hybrid DFT (HSE06) gives Rb2ZnO2 in Ibam a calculated direct gap Eg^dir of 3.57 eV. r2SCAN+rVV10 gives Sc2GeBr2 in R-3m an interlayer sliding barrier of 1.21 meV/Å^2. VASP (PBEsol with hybrid band edges) gives CuI–CuBr alloy (20% CuBr) doped with Li to 10^16 cm⁻³ and grown at 270 °C at anion share 1 a log10 of the hole concentration in cm⁻³ of 18.96 and a log10 of the compensating charge density in cm⁻³ of 17.49. r2SCAN+rVV10 gives Li2TlCl3 in Immm a volume of 21.9 Å3/atom. Our DFT code (r2SCAN) predicts that Nb-doped MoSe2 (10^20.6 cm⁻³) grown at 900 °C with an anion share of 0.8 (remark: in holes, at the solubility limit) has a log₁₀(doping limit/cm⁻³) of 20.85. DFT (r2SCAN) predicts that Ni2GaBi2 in P-3m1 has a volume of 21.5 Å3/atom. r2SCAN+rVV10 gives Rb4H3Cl in Im-3m a mass density of 3.14 g/cm^3, an E_compound − E_competing phases of 44 meV/atom and a cohesive energy Ec of 2.19 eV per atom. a learned potential, on a structure that the potential relaxed and DFT didn't gives LiLaNi in P-62m an equilibrium volume V0 from ML force field relaxation only (no DFT relaxation) of 20.59 Å3/atom, an energy of formation ΔEf from a machine-learned interatomic potential at the geometry optimized with that potential rather than DFT of -0.117 eV per atom and an energy relative to competing phases from a machine-learning potential, on a geometry optimized with the potential but not with DFT of 79 meV/atom. r2SCAN+rVV10 predicts that UTaO5F in P21/m has a volume of 15.1 Å3/atom. DFT (r2SCAN) gives Pd2Pt2Te in Cmcm (remark: the magnetic order is undecided) a maximum on-site magnetic moment of 0.13 Bohr magnetons, a magnetisation μ0M of 0.02 T, a Fermi-level spin polarization magnitude of 2 % and an energy of the lowest non-ferromagnetic order relative to the ferromagnetic state of -0.1 meV per magnetic atom. Quantum ESPRESSO (PBE, equivalent core) predicts that the HO-Si(O)(O)-Si-SH dimer structure has a ΔBE(O 1s) of 0.67 eV, a 2p core-level shift (CLS) of the left silicon atom of 2.92 eV and a Si 2p core-level shift of the right atom of 0.69 eV. DFT (r2SCAN) gives PaHg3 in Fm-3m a mass density of 14.53 g/cm^3, an E_compound − E_competing phases of 57 meV/atom, a cohesive energy Ec of 1.94 eV per atom and a N(EF) of 0.88 per eV per atom. DFT (PBE) predicts that H2N–Si–O–Si–H dimers at +1.5% strain has a strain and crowding energy E_strain+crowding of -0.04 eV per dimer. RPBE gives the (001) surface plane of LaCuBiSb in P4/nmm an E_ads(H) from RPBE of -0.09 eV, a CH3 adsorption energy (RPBE) of 0.65 eV and a DFT-RPBE adsorption energy of atomic hydrogen minus that of CH3 of -0.75 eV. DFT (r2SCAN) gives TmNi2B2C in I4/mmm (remark: 4f moments left out) a net spin moment of 0.00 Bohr magnetons per atom. DFT (r2SCAN) gives BaIr3B2 in P6/mmm a net spin moment of 0.00 Bohr magnetons per atom. DFT (r2SCAN) predicts that TaIr in Pmma has a volume of 15.8 Å3/atom. Measurements on it find a volume of 15.47 Å³/atom (diffraction). hybrid DFT (HSE06) predicts that BaBiO2I in Cmcm has a calculated Eg of 3.92 eV. DFT (r2SCAN) gives ordered Mg0.75Zn0.25O in Pm-3m a mass density of 4.46 g/cm^3, an E_compound − E_competing phases of 22 meV/atom and a cohesive energy Ec of 4.86 eV per atom. r2SCAN+rVV10 predicts that the (001) surface of HfNbSe in P4/nmm has a work function Φ of 4.15 eV. r2SCAN+rVV10 predicts that the (102) surface plane of BaCdO2 in Pnma has a surface energy of 1.01 J/m2. DFT (r2SCAN) predicts that spinel CdGa2O4 in Fd-3m has a r2SCAN electronic dielectric constant of 4.11. DFT (r2SCAN) gives the (101) surface of CuRhSnS4 in Imma a surface energy of 0.57 J/m2. hybrid DFT (HSE06) predicts that Ca3Mg2Bi2Te2 in R-3m has a calculated direct gap Eg^dir of 2.03 eV. r2SCAN+rVV10 predicts that Ba2CuO2Br in R-3m has a formation energy of -2.28 eV per atom. hybrid DFT (HSE06) predicts that scheelite-type KTcO4 in I41/a has a calculated direct gap Eg^dir of 4.76 eV. r2SCAN+rVV10 predicts that the (111) surface plane of PdBi2 in Fm-3m has a surface energy of 0.70 J/m2. DFT (r2SCAN) predicts that an interstitial hydrogen atom (H_i) in Ir6BeSn5B in P-62m has a binding energy of an extra hydrogen atom to the host lattice of -0.82 eV, a relaxation volume of one H interstitial of 6.4 Å³ and a net cell magnetic moment change ΔM for one added H atom of 0.00 Bohr magnetons. HSE (33% exact exchange) defect energies in mass action gives Be-doped GaSb (10^19.72 cm⁻³) grown at 700 °C with an anion share of 0.8 (remark: in holes, at the solubility limit) a log₁₀(doping limit/cm⁻³) of 20.20. r2SCAN+rVV10 gives Sr3NPo in Pm-3m a formation energy of -1.05 eV per atom. DFT (r2SCAN) gives the (010) surface plane of SrRuIr2B2 in Cmmm (alt. termination) a surface energy of 2.22 J/m2. DFT (r2SCAN) gives Br–Si3–H strained by +3% and hole-doped to 1.7×10¹³ cm⁻² an electric-field-induced band gap shift of 34 meV and a SiO₂-equivalent thickness of the total gate capacitance of 1.40 nm.